Calculated properties

Q: What does PBEsol give for hcp ruthenium [P6$_3$/mmc] (+1.6% (0001) biaxial strain)?
A: The density of electronic states g(E) within roughly 0.2 eV on either side of the Fermi level is 0.793 states/eV per atom, the average electron speed at the Fermi level is 6.806 10⁵ m/s, the E(ε) − E(0) is 14.10 meV/atom and the mean biaxial stress (tension positive) is 10.24 GPa.

Q: What does OFR2 give for ordered Hf$_{0.5}$Zr$_{0.5}$I$_2$Cl [C2] (+1% (001) biaxial strain) (remark: doubtful)?
A: The density of electronic states g(E) within roughly 0.2 eV on either side of the Fermi level is 0.408 states/eV per atom.

Q: What does r2SCAN give for V$_3$ZnN$_2$ [P6$_3$/mmc]?
A: The density of electronic states g(E) within roughly 0.4 eV on either side of the Fermi level is 0.597 states/eV per atom.

Q: What does r2SCAN give for ordered Ba$_{0.5}$Sr$_{0.5}$Nb$_2$O$_6$ [P2/m]?
A: The average electron effective mass is 0.87 m_e.

Task: estimate the PBEsol result for AgBGeS4 [I-4].
Answer: c$_{13}$ 52.12 GPa, c$_{33}$ 78.03 GPa, c$_{44}$ 30.51 GPa, ν$_H$ 0.322, v$_L$ (polycrystal) 4.761 km/s and isotropic aggregate V$_S$ 2.438 km/s

Q: What does PET-OMat-S (machine-learned potential) give for LaPt$_5$As [P4/mmm]?
A: The wavenumber of the lowest-lying optical phonon at the Brillouin zone centre (negative if imaginary) is 65.56 1/cm.

Q: What does LDA give for cubic copper nitride?
A: The v$_L$ (polycrystal) is 5.588 km/s, the isotropic aggregate V$_S$ is 2.596 km/s and the elastic-constant Debye temperature T$_D$ is 368.6 K.

Task: estimate the PBEsol result for UCo2Ni2Pb [Imm2].
Answer: spin polarisation near the Fermi level -30.80 % and largest local magnetic moment (spin contribution) 0.879 μB

Task: estimate the PET-OMat-S (machine-learned potential) result for Au$_4$Ag$_3$CdIn [P$\bar{1}$] (P$\bar{1}$ ordered phase, 100% dissimilar pairs).
Answer: isotropic aggregate V$_S$ 1.186 km/s and elastic-constant Debye temperature T$_D$ 151.2 K

Task: estimate the LDA result for ordered K$_{0.25}$Rb$_{0.75}$I [Cmmm].
Answer: average volume per atom 43.6 A^3/atom

Task: estimate the PBEsol result for Ta$_4$VTi$_5$ [P4/mmm].
Answer: c$_{33}$ 173.9 GPa, c$_{44}$ 31.35 GPa, ν$_H$ 0.426, v$_L$ (polycrystal) 4.279 km/s, isotropic aggregate V$_S$ 1.533 km/s and elastic-constant Debye temperature T$_D$ 203.9 K

Q: What does LDA give for Ag2BiF8 [C2/m]?
A: The density of electronic states g(E) within roughly 0.4 eV on either side of the Fermi level is 0.381 states/eV per atom.

Task: estimate the r2SCAN result for Ga$_6$N$_2$P$_3$Sb [Pm].
Answer: formation energy from the elements -0.26 eV per atom

Q: What does PET-OMat-S (machine-learned potential) give for Sn$_2$Si$_4$C$_5$Ge [Pmm2] (remark: without LO-TO splitting)?
A: The highest optical phonon frequency at Γ is 763 1/cm.

Q: What does r2SCAN give for ordered In$_{0.5}$Al$_{0.5}$P$_{0.25}$Sb$_{0.75}$ [P4mm]?
A: The average volume per atom is 24.9 A^3/atom.

Task: estimate the PBEsol result for BaZn2O3 [Immm].
Answer: average electron effective mass 0.29 m_e

Task: estimate the DD-r²SCANH result for Ag3Rb2KO6 [No. 12] (C2/m ordered phase, 67% dissimilar pairs).
Answer: computed bandgap 2.94 eV

Q: What does EAM (force field) give for Ag$_2$Ni$_5$ [I4/mmm]?
A: The G$_H$ is 39.75 GPa, the Young's modulus (Voigt–Reuss–Hill average) is 106.8 GPa, the c$_{11}$ is 164.6 GPa, the c$_{12}$ is 62.42 GPa, the c$_{13}$ is 107.0 GPa and the c$_{33}$ is 143.4 GPa.

Task: estimate the PBEsol result for Sc4FePd [P4/mmm] (on the lattice of Sc4FeCo).
Answer: density of electronic states g(E) within roughly 0.2 eV on either side of the Fermi level 0.874 states/eV per atom

Task: estimate the MS1 result for RbFeF$_6$ [R$\bar{3}$] (same cell size and shape as KFeF$_6$).
Answer: total magnetic moment per atom 0.38 Bohr magnetons per atom

Task: estimate the PBEsol result for BaFeRhO6 [P312] (at 1.5 GPa) (remark: doubtful).
Answer: density of electronic states g(E) within roughly 0.2 eV on either side of the Fermi level 0.246 states/eV per atom, spin polarisation near the Fermi level 44.70 %, G$_H$ 38.60 GPa, Young's modulus (Voigt–Reuss–Hill average) 103.3 GPa, c$_{11}$ 214.7 GPa and c$_{12}$ 124.1 GPa

Q: What does EAM (force field) give for Ag$_3$Cu$_4$ [I4/mmm] (-3% (001) biaxial strain) (remark: doubtful: it relaxed to a cell whose proportions differ from the given one's by over 8%)?
A: The average volume per atom is 13.9 A^3/atom.

Q: What does OFR2 give for PbMoF$_6$ [R$\bar{3}$m]?
A: The computed bandgap is 0.00 eV.

Q: What does TASK give for B$_3$P$_2$As [P3m1]?
A: The hole effective mass (harmonic mean over directions) is 0.219 m_e.

Task: estimate the MS1 result for Ca2Cu2ZnO2S2 [I4/mmm] (+3% biaxial strain in the (100) plane).
Answer: computed lowest direct bandgap 1.186 eV

Q: What does optPBE-vdW give for Sc7V2Te2 [Imm2]?
A: The density of electronic states g(E) within roughly 0.4 eV on either side of the Fermi level is 1.137 states/eV per atom, the spin polarisation near the Fermi level is -16.72 % and the largest local magnetic moment (spin contribution) is 1.735 μB.

Q: What does PET-OMAD-S+D3(BJ) (machine-learned potential) give for ordered Cd$_{0.25}$Zn$_{0.75}$S$_{0.75}$Se$_{0.25}$ [Cm] (same cell size and shape as MgZn$_3$S$_3$Se)?
A: The K$_0$ is 81 GPa.

Q: What does PET-OMat-S (machine-learned potential) give for inverse trirutile WV$_2$O$_6$ (uniaxial strain ε = -1.5% along [100])?
A: The average volume per atom is 11.2 A^3/atom.
In experiments on unstrained WV2O6 (P42/mnm), the volume is 10.55 Å³/atom (diffraction).

Q: What does PBEsol give for RbIF [I4/mmm]?
A: The G$_H$ is 5.82 GPa, the Young's modulus (Voigt–Reuss–Hill average) is 15.91 GPa, the c$_{11}$ is 29.87 GPa, the c$_{12}$ is 7.00 GPa and the c$_{13}$ is 13.58 GPa.

Q: What does MGGAC give for MnCo3 [P4/mmm]?
A: The computed bandgap is 0.00 eV.

Q: What does r2SCAN give for Ca$_3$YNP$_2$ [Immm]?
A: The computed bandgap is 0.92 eV.

Task: estimate the SevenNet-l3i5 (machine-learned potential) result for CoPt3 [Pmmn].
Answer: K$_0$ 246 GPa